Calculated properties

NaGaBr3 (C2/m)
functional: DFT-HSE06
calculated E_g^dir: 4.283 eV

BeCdSnSiP4 (I-4)
functional: MGGAC
calculated E_g^dir: 2.105 eV

In6AlAs6Sb (R3m), at 2 GPa
functional: DFT-r2SCAN
softest optical mode frequency at q = 0 (negative if unstable): 23.82 cm^-1

AgAlSnSe4 (I-4)
functional: r2SCAN+D3(BJ)-ATM+SOC
atomic volume: 26.9 Å³ per atom

ordered HfSi0.5Ge0.5 (Amm2)
functional: PET-OMAD-S (machine-learned potential)
softest optical mode frequency at q = 0 (negative if unstable): 95.11 cm^-1

Pt2AgAu (P2/m), ε_biax = -1% in the (001) plane
functional: rev-vdW-DF2
N(E) within ~0.2 eV of E_F: 0.471 states/eV per atom
average v_F: 6.571 10⁵ m/s
strain-induced change in total energy: 3.431 meV atom⁻¹
direction-averaged in-plane stress σ_ip (positive for tension): -3.629 GPa

CdHgZn4Se2Te4 (C2)
functional: GLLB-SC
hole effective mass m_h* harmonically averaged over directions: 0.169 m0

BN (Fmm2)
functional: GW (G0W0 from HSE06)
calculated E_g^dir: 6.925 eV
observed: BN (hexagonal (h-BN), P63/mmc): smallest direct gap 6.4 eV (film, 300 K, photocurrent spectroscopy)

ordered MoGe0.5Si1.5 (P4/nmm)
functional: DFT-r2SCAN
crystal density: 7.011 g/cm3
mean distance to the closest neighbouring atom: 2.601 Å
a: 4.571 Å
c lattice constant: 7.908 Å
average distance from the Mo site to its 10 nearest neighbors: 2.634 Å

BaMg3La2 (P4/mmm), -3% uniaxial strain along [110]
functional: r2SCAN+D3(BJ)-ATM+SOC
N(E) within ~0.2 eV of E_F: 0.884 states/eV per atom
strain-induced change in total energy: 4.199 meV atom⁻¹
σ (uniaxial, tension positive): -1.358 GPa

Li2InGaS4 (I-4)
functional: optB88-vdW
hole effective mass m_h* harmonically averaged over directions: 0.664 m0

AlSiCN (P3m1)
functional: WC
calculated E_gap: 3.28 eV

MgInZn2 (Cmmm)
functional: DFT-r2SCAN
crystal density: 5.934 g/cm3
mean distance to the closest neighbouring atom: 2.845 Å
a: 5.691 Å
b: 8.196 Å
c lattice constant: 3.238 Å
average distance from the In site to its 12 nearest neighbors: 2.997 Å

Ru2CoAl4 (R-3m), uniaxially strained by +2% along [11-20], zero transverse strain
functional: r2SCAN+SOC
N(E) within ~0.2 eV of E_F: 0.503 states/eV per atom

Pb2Sn2S3Te (Amm2)
functional: rVV10
softest optical mode frequency at q = 0 (negative if unstable): -33.84 cm^-1

IrB (P63/mmc)
functional: DFT (LDA)
atomic volume: 10.1 Å³ per atom

LiScSn2O6 (R3)
functional: rigid-ion Morse (force field)
Voigt–Reuss–Hill shear modulus: 92.75 GPa
isotropic Young's modulus in the Voigt–Reuss–Hill (VRH) scheme: 233.7 GPa
C11: 291.7 GPa
C12: 103.1 GPa
C13: 102.5 GPa
C33: 262.1 GPa

Sr3BN3 (P4/mmm)
functional: PET-MAD-S 1.6 (machine-learned potential)
Voigt–Reuss–Hill shear modulus: 27.45 GPa
isotropic Young's modulus in the Voigt–Reuss–Hill (VRH) scheme: 72.70 GPa
C11: 137.8 GPa
C12: 27.98 GPa
C13: 38.25 GPa
C33: 136.5 GPa

TaTiWSi6 (Fmm2)
functional: DFT-r2SCAN
atomic volume: 14.0 Å³ per atom

wurtzite ZnS, -1.2% [11-20] uniaxial strain
functional: Stillinger-Weber (force field)
strain-induced change in total energy: 0.631 meV atom⁻¹
σ (uniaxial, tension positive): -0.859 GPa

GaAl2N3 (I-4m2), -1.5% [001] uniaxial strain
functional: DFT-r2SCAN
mean ε_trans: 0.530 %

Sn3PbS3Se (Pmmm)
functional: HISS+SOC
remark: doubtful: the cell and its end members may not have kept one structure
E_mix (ref. Pb4S3Se and Sn4S3Se, both Pmmm): -0.428 meV atom⁻¹

Sn2C3Si3 (Cmm2)
functional: DFT-PBEsol
crystal density: 4.783 g/cm3
mean distance to the closest neighbouring atom: 1.870 Å
a: 5.691 Å
b: 6.759 Å
c lattice constant: 6.456 Å
average distance from the C site to its 4 nearest neighbors: 1.907 Å

MgGeN2 (R3m)
functional: PET-OMat-S (machine-learned potential)
E_f: -0.43 eV per atom

Pb3WO6 (C2/m)
functional: r2SCAN+rVV10
atomic volume: 15.1 Å³ per atom

NaLiS (P42/mmc)
functional: optB86b-vdW
calculated E_gap: 3.11 eV

Nb2FeMn (Fm-3m)
functional: DFT-HSE06
remark: doubtful
longitudinal sound speed in the polycrystalline material: 5.099 km s⁻¹
polycrystalline shear wave velocity: 2.723 km s⁻¹
Debye temperature (elastic): 356.8 K

CoCu2Ag2 (P3m1), external pressure of 16 GPa
functional: DFT-r2SCAN
a: 3.928 Å
c lattice constant: 5.149 Å
crystal density: 9.696 g/cm3
mean distance to the closest neighbouring atom: 2.436 Å
average distance from the Ag site to its 11 nearest neighbors: 2.696 Å

NbRh (P4/mmm), ε_biax = +0.8% in the (100) plane
functional: SevenNet-l3i5 (machine-learned potential)
strain-induced change in total energy: 1.349 meV atom⁻¹
direction-averaged in-plane stress σ_ip (positive for tension): 1.699 GPa

ICl3 (P-1)
functional: rVV10
softest optical mode frequency at q = 0 (negative if unstable): 52.24 cm^-1

NaNO2 (Amm2)
functional: vdW-DF3-opt2
calculated E_gap: 1.36 eV
observed: NaNO2 (ferroelectric): optical gap 3.14 eV (single crystal, 293 K)

HfSnSe4 (P2/m), on the lattice of HfTiSe4
functional: rVV10
remark: without LO-TO splitting
maximum zone-center phonon frequency (no LO-TO splitting): 231 cm^-1